First-principles data

PBE+D3(BJ) predicts that BiAsS2 (space group P3m1) has an average volume per atom of 23.3 Å³/atom. MACE-MPA-0+D3(BJ) (machine-learned potential) gives tetragonal CsAuI3 (space group I4/mmm) (+2.4% biaxial strain in the (100) plane) an energy difference ΔE with respect to the unstrained lattice of 3.094 meV atom⁻¹ and an average in-plane stress (σxx + σyy)/2 (tensile > 0) of 0.474 GPa. MACE-MPA-0 (machine-learned potential) gives TaHfC2 (space group P4/mmm) a formation energy of -0.87 eV per atom. GGA-PBE gives TaZr3Si2Ge2 (space group Pm, No. 6) a formation energy of -0.70 eV per atom. rev-vdW-DF2 predicts that diamond-cubic Ge (space group Fd-3m) has an average volume per atom of 23.5 Å³/atom. In experiments on it, the volume is 22.64 Å³/atom (298 K, diffraction). GGA-PBE predicts that cubic CaTiO3 has a wavenumber of the lowest-lying optical phonon at the Brillouin zone centre (negative if imaginary) of -147.1 cm⁻¹. LDA predicts that Pt3PdSi4 (space group Pm, No. 6) ((010)-plane biaxial strain: +0.75%) has a density of states within about 0.2 eV of the Fermi energy of 0.238 states/eV per atom, an energy difference ΔE with respect to the unstrained lattice of 1.057 meV atom⁻¹ and an average in-plane stress (σxx + σyy)/2 (tensile > 0) of 1.600 GPa. GGA-PBEsol gives Be12Cr (space group I4/mmm) an average volume per atom of 8.1 Å³/atom. PBEsol+D3 predicts that Li2AgBi (space group Cmcm, No. 63) (remark: doubtful) has a Voigt–Reuss–Hill shear modulus of 22.40 GPa, a Young's modulus (Voigt–Reuss–Hill average) of 56.34 GPa, a Hill-averaged Poisson ratio of 0.257, a longitudinal wave velocity of the polycrystalline aggregate of 3.134 km s⁻¹, a vt (polycrystal) of 1.792 km s⁻¹ and a θD^el of 219.6 K. GFN1-xTB (tight binding) gives ordered Sn0.25Si0.75 (space group P-4m2, No. 115) an average volume per atom of 24.1 Å³/atom. GGA-PBE predicts that zinc blende InP has a unit-cell edge length a of 5.947 Å, a calculated density of 4.605 g cm⁻³ and a mean nearest-neighbor separation of 2.575 Å. In experiments on it, a = 5.869 Å (sphalerite, 298 K) and the density is 4.81 g/cm³. GGA-PBE gives GaAlNSb (space group Pmm2, No. 25) a density of states within about 0.2 eV of the Fermi energy of 0.319 states/eV per atom and an average vF of 7.601 10⁵ m/s. GGA-PBE predicts that ordered Ge0.25Si0.75O2 (space group P321, No. 150) has a calculated band gap of 4.86 eV. PET-OMAD-S (machine-learned potential) gives alpha-CdSO4 (space group Pmn21) (+3% biaxial strain in the (001) plane) a wavenumber of the lowest-lying optical phonon at the Brillouin zone centre (negative if imaginary) of 63.72 cm⁻¹. Stillinger-Weber (force field) gives ordered HgS0.5Se0.5 (space group Cm, No. 8) a Voigt–Reuss–Hill shear modulus of 21.31 GPa and a Young's modulus (Voigt–Reuss–Hill average) of 57.10 GPa. GGA-PBE predicts that vacancy-ordered double perovskite Cs2TiCl6 has a compression modulus of 9 GPa.